First-principles data

| formula | space group | system | measured | method | result |
|---|---|---|---|---|---|
| BaSn2N2 | R-3m | - | - | DFT (LDA) | energy of formation -0.50 eV per atom |
| Mn₂CoGa | F4̄3m, No. 216 | +0.8% equibiaxial strain in (111) | - | DFT (r2SCAN) | lowest optical phonon at the zone centre (negative if imaginary) 162.5 cm⁻¹ |
| 2H-CuAlO₂ | - | - | - | DFT (r2SCAN) | lowest optical phonon at the zone centre (negative if imaginary) 77.18 cm⁻¹ |
| BaY₂O₄ | Fd3̄m, No. 227 | - | - | DFT-PBEsol | elastic constant C44 47.88 GPa; Poisson's ratio (Hill average) 0.363; longitudinal speed of sound in a polycrystal 5.504 km/s; transverse speed of sound in a polycrystal 2.554 km/s; elastic Debye temperature 331.4 K |
| LiCaP | P6̄2m, No. 189 | - | - | optB88-vdW | hole mass (harmonic mean over directions) 0.337 m_e |
| KAsF6 | R-3 | +3% uniaxial strain along [0001] | unstrained KAsF6 (R-3): volume 14.17 Å³/atom (291 K, diffraction) | DFT (LDA) | volume 12.6 Å³ per atom |
| BaPtGaSn₂ | Fmm2, No. 42 | - | - | DFT (r2SCAN) | calculated band gap 0.00 eV |
| GeAlGaO₄ | Cc, No. 9 | - | - | MACE-MPA-0 (machine-learned potential) | transverse speed of sound in a polycrystal 2.793 km/s; elastic Debye temperature 374.9 K |
| Pd₄SnBi | F4̄3m, No. 216 | - | - | PET-MAD-S 1.6 (machine-learned potential) | lowest optical phonon at the zone centre (negative if imaginary) -91.85 cm⁻¹ |
| SrCaGe₂TeS₃ | Pm, No. 6 | - | - | DFT-PBEsol | energy of formation -1.05 eV per atom |
| SrRu₂GeAs | I4mm, No. 107 | - | - | PBEsol+DMFT | largest lasting moment of a d shell in the paramagnet 0.079 μB; largest instantaneous moment of a d shell 1.438 μB; mass enhancement of the quasiparticles 1.121 |
| fcc Pt | - | +0.75% equibiaxial strain in (111) | - | GFN1-xTB (tight binding) | energy relative to the unstrained cell -1.263 meV/atom; mean in-plane stress, positive in tension -0.841 GPa |
| RuAl2 | I4/mmm | - | - | DFT (r2SCAN) | volume 13.7 Å³ per atom |
| Li₃SbSe₄ | I4̄2m, No. 121 | - | - | DFT-PBEsol | lowest optical phonon at the zone centre (negative if imaginary) 46.03 cm⁻¹ |
| Sc₃Sb₂ | R3̄m, No. 166 | - | - | r2SCAN+rVV10 | energy of formation -0.79 eV per atom |
| rock-salt SrS | Fm3̄m, No. 225 | +1.6% [111] uniaxial strain, lateral dimensions fixed | - | DFT (r2SCAN) | mean distance to the nearest neighbour 3.039 Å; shortest distance from S to its first shell of neighbours 3.039 Å; longest distance from S to its first shell of neighbours 3.039 Å |